Computed values

A sheet of NbWTe4 (space group Cm) (1 layer) was studied in GGA-PBE (remark: doubtful: it includes the strain energy of another functional's geometry), where its formation enthalpy equals -0.14 eV/atom.
Within MS2, tetragonal BiSc2O4Cl (space group P4/mmm) is found to have a calculated largest energy gap near the Fermi level of 2.434 eV and a calculated energy gap between occupied and unoccupied states of 2.434 eV.
When AlN (F-43m) is measured, the smallest direct gap is 5.93 eV (film, spectroscopic ellipsometry). A (11-20) slab of layered hexagonal AlN (space group P63/mmc) (16.5 Å slab) was studied in revPBE, where its calculated lowest direct band-gap energy E_dir equals 2.121 eV.
cubic Fe4LaP12 (space group Im-3) was studied in GGA-PBE (remark: doubtful), where its DOS within ~0.4 eV of EF equals 0.302 states/eV per atom.
Within GGA-PBE, a (010) slab of orthorhombic ordered Mg0.25Zn0.75O (space group Amm2) (7.9 Å slab) is found to have an electron affinity of 5.76 eV.
Within GGA-PBE, a (11-20) slab of rhombohedral CrNaSe2 (space group R-3m) (7.4 Å slab) (remark: doubtful: it includes the strain energy of another functional's geometry) is found to have a surface formation energy of 0.62 J m⁻².
Within MACE-MPA-0 (machine-learned potential), Fe3CoNi2 (space group P4/mmm) is found to have a c44 of 102.2 GPa.
monoclinic ordered Mg0.25Cd0.75Se0.5Te0.125S0.375 (space group Cm) was studied in LAK (remark: doubtful: it includes the strain energy of another functional's geometry), where its alloy formation enthalpy from the Pm parent compounds MgCd3Se2Te2 and MgCd3Se2S2 equals 4.742 meV atom⁻¹.